Calculated properties

RbTe₃V [C222₁], in the CsVTe₃ lattice / DFT-r2SCAN (remark: doubtful) / DOS near EF (about ±0.2 eV): 0.256 states/eV per atom
SrCaN4 [C2], +2% uniaxial strain along [010], other dimensions held / DFT-HSE06 / DOS near EF (about ±0.2 eV): 0.371 states/eV per atom / total energy per atom referenced to zero strain: 1.405 meV per atom / uniaxial stress (tension positive): 1.579 GPa
F₃Pt [R3̄c] / BLYP / DOS near EF (about ±0.2 eV): 0.795 states/eV per atom
Al₂Ru₃Si [P4/mmm], in the Co₃Al₂Si lattice / LDA+SOC / DOS near EF (about ±0.2 eV): 0.472 states/eV per atom
AgAuCoIn₂ [P3m1] / HISS (remark: doubtful: the cell isn't fully relaxed) / DOS near EF (about ±0.2 eV): 0.345 states/eV per atom / degree of spin polarisation around EF: -38.40 % / max. atomic spin moment ms: 2.402 μ_B
Sc2Pt3Al [R-3m] / DFT-r2SCAN / DOS near EF (about ±0.2 eV): 0.458 states/eV per atom / direction-averaged ωp: 4.582 eV / Drude plasma frequency for light polarized in the basal plane: 3.338 eV / free-carrier plasma energy in the c direction: 6.380 eV / ρ0λ averaged over transport directions: 13.37 10⁻¹⁶ Ω m² / in-plane ρλ product: 24.28 10⁻¹⁶ Ω m²
HfMnPt2 [I4/mmm] / DFT-HSE06 / DOS near EF (about ±0.2 eV): 0.305 states/eV per atom / degree of spin polarisation around EF: -12.56 % / max. atomic spin moment ms: 4.395 μ_B
NiRh₂Sb [I4/mmm] / WC / DOS near EF (about ±0.2 eV): 1.187 states/eV per atom / average band velocity magnitude at EF: 2.547 10⁵ m/s / degree of spin polarisation around EF: -28.92 % / max. atomic spin moment ms: 0.241 μ_B
NaNiO₂ [P2₁/c], [100], [010] shear strain component = +3% / DFT-PBEsol / DOS near EF (about ±0.2 eV): 0.199 states/eV per atom / degree of spin polarisation around EF: 94.75 % / max. atomic spin moment ms: 0.722 μ_B / total energy per atom referenced to zero strain: 1.505 meV per atom / stress in shear: 1.644 GPa [expt.: unstrained NaNiO2 (monoclinic Jahn-Teller distorted layered structure, C2/m): ordered moment 1 μB (powder, for Ni, neutron diffraction)]
CsCl-type ScZn / LDA+SOC / DOS near EF (about ±0.2 eV): 1.013 states/eV per atom
MgSrZn₄ [P6/mmm] / r²SCAN+SOC / DOS near EF (about ±0.2 eV): 0.351 states/eV per atom
CCdY₃ [Pm3̄m], in the MgY₃C lattice / r²SCAN+SOC (remark: doubtful: the average over energy may be far from the value at the Fermi level itself, and can even change the other way) / DOS near EF (about ±0.2 eV): 1.307 states/eV per atom
SZr₂ [P6₃/mmc] / OFR2 / DOS near EF (about ±0.2 eV): 0.417 states/eV per atom
C₄HfMoSi₂ [P3m1], +1% (0001) biaxial strain / DFT-r2SCAN (remark: doubtful: the average over energy may be far from the value at the Fermi level itself, and can even change the other way) / DOS near EF (about ±0.2 eV): 0.322 states/eV per atom
Mo3Cu [Pm-3n] / DFT-r2SCAN (remark: doubtful: the average over energy may be far from the value at the Fermi level itself, and can even change the other way) / DOS near EF (about ±0.2 eV): 0.720 states/eV per atom
Pd₂Ta₅ [I4/mmm] / DFT (LDA) / DOS near EF (about ±0.2 eV): 0.839 states/eV per atom
Ge₂Rh₂Ti [I4/mmm], (001) biaxial strain, ε∥ = +3%, ε⊥ = 0 / DFT-r2SCAN / DOS near EF (about ±0.2 eV): 0.654 states/eV per atom / total energy per atom referenced to zero strain: 30.50 meV per atom / direction-averaged in-plane stress σip (positive for tension): 9.490 GPa
B2 CoAl [Pm-3m], +1.2% shear strain between [110] and [001] / HISS / DOS near EF (about ±0.2 eV): 0.177 states/eV per atom / average band velocity magnitude at EF: 3.652 10⁵ m/s / total energy per atom referenced to zero strain: 0.909 meV per atom / stress in shear: 2.227 GPa
Cu₄PSi [R3̄m] / DFT-HSE06 / DOS near EF (about ±0.2 eV): 0.307 states/eV per atom / G_VRH: 37.71 GPa / Young's modulus (Voigt–Reuss–Hill average): 102.0 GPa / C11: 166.7 GPa / C12: 94.01 GPa / C13: 83.66 GPa
CHf₂NZr [R3m] / DFT-HSE06 / DOS near EF (about ±0.2 eV): 0.497 states/eV per atom
W2Al [P63/mmc] / TPSS / DOS near EF (about ±0.2 eV): 0.692 states/eV per atom
Hf₂PdSi₂ [Immm], P = 1.5 GPa / HSEsol / DOS near EF (about ±0.2 eV): 0.392 states/eV per atom
HfNb5 [Cmmm], on the lattice of TaNb5 / DFT-PBEsol / DOS near EF (about ±0.2 eV): 1.495 states/eV per atom
MgRhZn [Amm2], +1% (100) biaxial strain / rev-vdW-DF2 / DOS near EF (about ±0.2 eV): 0.259 states/eV per atom